[MACE-MPA-0+D3(BJ) (machine-learned potential)] ordered Mg0.25Zn0.75Te (#215), (110) biaxial strain, ε = -3%: E_strain = 12.76 meV/atom, direction-averaged in-plane stress σip (positive for tension) = -2.210 GPa
[DFT-r2SCAN] Cu3Ga2 intermetallic (#12): average volume per atom = 12.8 A^3/atom
[DFT-r2SCAN] K2Mg3GeP4 (C222): mass density = 2.338 g/cc, mean nearest-neighbor separation = 2.667 angstrom, length of lattice vector a = 5.944 angstrom, cell parameter along the b axis = 13.95 angstrom, length of lattice vector c = 5.958 angstrom, average distance from K to its 20 nearest neighbors = 3.924 angstrom
[DFT-HSE06] lanthanum copper oxide LaCuO2 (#194): computed band gap = 3.90 eV
[DFT-r2SCAN] bismuth niobium oxide BiNbO4 (#15): average distance from Nb to its 4 nearest neighbors = 1.899 angstrom
[DFT-r2SCAN] AuCuIn4 intermetallic (#123), (110) biaxial strain, ε = +1%: length of lattice vector a = 4.532 angstrom, length of lattice vector c = 6.573 angstrom, mass density = 8.858 g/cc, mean nearest-neighbor separation = 2.767 angstrom, shortest Au–X distance (X in the first shell) = 2.848 angstrom, longest Au bond length in the first coordination shell = 2.848 angstrom
[r2SCANh] Ca1 O3 Si1 (#63): computed direct band gap = 5.377 eV
[r2SCANh] ordered Sr0.25Ba0.75S (#123): computed direct band gap = 3.170 eV
[DFT-HSE06] lanthanum gold zinc silicide La2AuZnSi2 (#187): mean density of states in a window of roughly ±0.2 eV centred on EF = 0.661 states/eV per atom
[DFT-r2SCAN] NbMo4Si (Amm2), -1% uniaxial strain along [001]: lowest zone-center optical phonon frequency (negative if imaginary) = 109.9 1/cm
[PBEsol+D3(BJ)+SOC] Ca6SnPbNF (F-43m) (remark: doubtful: it includes the strain energy of another functional's geometry): ΔE_mix vs. Fm-3m Ca6Pb2NF and Fm-3m Ca6Sn2NF = 0.270 meV/atom
[LAK] Ge8 Pb1 Si3 (#156): computed band gap = 0.00 eV
[DFT (LDA)] Al1 As2 Ga1 Mg2 O2 (#7): average volume per atom = 16.2 A^3/atom
[rVV10] titanium molybdenum sulfide TiMoS4 (#160): mean density of states in a window of roughly ±0.2 eV centred on EF = 0.347 states/eV per atom, Hill shear modulus = 28.19 GPa, E_Hill = 71.70 GPa, C11 = 173.8 GPa, C12 = 57.93 GPa, C13 = 14.43 GPa
[DFT (LDA)] CoAg2Cu intermetallic (#123) (remark: doubtful: it includes the strain energy of another functional's geometry): enthalpy of formation = 0.34 eV/atom
[DFT-r2SCAN] Ag3 Al2 Ga1 Li3 Sc3 (#44): average distance from Ga to its 8 nearest neighbors = 2.791 angstrom
[DFT-PBEsol] AgIn4 intermetallic (#12): mass density = 8.098 g/cc, mean nearest-neighbor separation = 2.997 angstrom, length of lattice vector a = 11.13 angstrom, cell parameter along the b axis = 3.159 angstrom, length of lattice vector c = 8.150 angstrom, angle β between the conventional lattice vectors a and c = 125.8 °
[RPA@r2SCAN] As1 Br1 Se1 (#156) (remark: doubtful: it includes the strain energy of another functional's geometry): enthalpy of formation = -0.31 eV/atom
[DFT-PBEsol] FrKCl2 (R-3m) (remark: without LO-TO splitting): maximum zone-center phonon frequency (no LO-TO splitting) = 142 1/cm
[PET-OMAD-S (machine-learned potential)] RuPt intermetallic (#123), +2.25% shear deformation between [100] and [001]: E_strain = 4.463 meV/atom, shear stress σs = 4.465 GPa
[revTPSS] LaZnGa intermetallic (#129): average volume per atom = 22.4 A^3/atom
[DFT-PBEsol] ordered ZnS0.5Te0.5 (#156), under uniaxial strain of +3% in the [11-20] direction: lowest zone-center optical phonon frequency (negative if imaginary) = 33.90 1/cm
[MGGAC] barium lanthanum yttrium oxide Ba3LaY3O9 (#146): mh* (harmonic average over directions) = 1.722 m_e
[DFT-PBEsol] indium gallium yttrium nitride InGaY4N6 (#8): CBM effective mass = 0.25 m_e
[PET-OMAD-S (machine-learned potential)] CuPt-ordered InAs0.5Sb0.5: bulk modulus B0 = 45 GPa
[vdW-DF-cx] Cl4 O1 W1 (#79): lowest zone-center optical phonon frequency (negative if imaginary) = 107.1 1/cm
[TASK] Br1 Cl2 I1 N2 (#2) (remark: doubtful): CBM effective mass = 2.58 m_e
[r2SCAN+D3(BJ)-ATM] cesium gold bromide CsAuBr6 (#148) (remark: doubtful): relative permittivity εr (electronic contribution, averaged over directions) = 6.978, zero-frequency electronic refractive index (directional average) = 2.642
[DFT-PBEsol] Ba1 Pb1 S1 Se1 (#160): enthalpy of formation = -1.31 eV/atom
[DFT-r2SCAN] smithsonite (ZnCO3) (R-3c), -3% biaxial strain in the (11-20) plane: average volume per atom = 9.0 A^3/atom; vs measured: unstrained ZnCO3 (R-3c): volume = 9.39 Å³/atom (diffraction)
[PET-OMAD-S+D3(BJ) (machine-learned potential)] S1 Si1 Te1 (#14): bulk modulus B0 = 22 GPa
[OFR2] InGa3PSb3 (Cm): average volume per atom = 22.3 A^3/atom